Simulation summary

formula	space group	case	method	remark	result	lab value
TiGeSiO₆	#3	biaxially strained by -1% in the (001) plane	mBJ	-	calculated minimum direct band gap 5.221 eV	-
Mn₆PtFe	#63	-	PET-OMat-S (machine-learned potential)	-	frequency of the lowest Γ-point optical mode (negative values denote imaginary frequencies) 105.7 cm^-1	-
GaSb	#186	constrained to the InSb lattice	PET-OMat-S+D3(BJ) (machine-learned potential)	without LO-TO splitting	highest phonon wavenumber at q = 0 (without LO–TO splitting) 169 cm^-1	unstrained GaSb (zinc blende, F-43m): highest zone-centre phonon 225.6 cm⁻¹ (Raman scattering)
Sn₂Au₃Ni₃	#25	-	DFT (r2SCAN)	-	N(E) within ~0.2 eV of EF 0.555 states/eV per atom	-
Zn₂SbTaAs₄	#25	-	MS2	-	calculated bandgap 0.00 eV	-
RhCo	#63	-	DFT (PBEsol)	not the ground state; without LO-TO splitting	highest phonon wavenumber at q = 0 (without LO–TO splitting) 310 cm^-1	-
YAgCs₂Cl₆	#225	-	DFT (PBEsol)	-	calculated bandgap 3.69 eV	-
ZnSnO₂	#99	under an applied pressure of 1 GPa	SevenNet-l3i5+D3(BJ) (machine-learned potential)	-	mean atomic volume 15.7 Å3/atom	-
γ-Ni	-	-	DFT (PBEsol)	-	density 9.359 g/cm^3; average nearest-neighbor distance 2.451 Å; unit-cell parameter a 3.467 Å; average distance from the Ni site to its 12 nearest neighbors 2.451 Å	density 8.91 g/cm³ (fc cubic, 293 K), a = 3.524 Å (face-centered cubic, 300 K)
L12 Ni₃Fe	#221	uniaxial ε_[111] = +1.5%, ε⊥ = 0	DFT (PBE)	-	magnetic moment 1.19 Bohr magnetons per atom	unstrained Ni3Fe (Cu3Au type, Pm-3m): saturation moment per atom 1.2 μB (0 K, ordered state)
IrRuGeSi	#99	biaxially strained by -0.5% in the (001) plane	DFT-LDA	-	calculated bandgap 0.00 eV	-
WS₂	-	2D sheet, uniaxially strained by -0.5% along a shortest lattice vector	DFT (PBE)	-	ionization potential (IP) 5.72 eV	-
Sn₂ZrBa₃O₉	#123	-	WC	doubtful: it includes the strain energy of another functional's geometry	ΔEf -2.74 eV per atom	-
MoGeSi	#63	biaxially strained by -2% in the (010) plane	DFT (PBE)	-	mean atomic volume 14.0 Å3/atom	-
rutile MgF₂	#136	[100] axis strained uniaxially by -3%	WC	-	frequency of the lowest Γ-point optical mode (negative values denote imaginary frequencies) 67.22 cm^-1	-
CdCl2-type CoCl₂	-	[11-20] axis strained uniaxially by +0.8%	vdW-DF-cx	-	mean atomic volume 18.9 Å3/atom	unstrained CoCl2 (R-3m): volume 21.09 Å³/atom (diffraction)